Computed values

formula & space group & functional & result & experimental value \\
\hline
rhombohedral aluminum fluoride AlF$_{3}$ & R-3m & r2SCAN & volume 13.4 Å³ per atom & AlF3 (R-3c): volume 10.90 Å³/atom (diffraction) \\
monoclinic silver chromium fluoride AgCrF$_{5}$ & P2/m & r2SCAN+U & volume 14.1 Å³ per atom & - \\
tetragonal rubidium nickel oxide RbNiO$_{2}$ & I-42d & r2SCAN+U & density 4.56 g/cm³; energy above competing phases 48 meV/atom & - \\
orthorhombic titanium tungsten osmium silicide Ti$_{2}$W$_{2}$Os$_{2}$Si$_{3}$ & Ima2 & PBE & energy of formation -0.55 eV per atom & - \\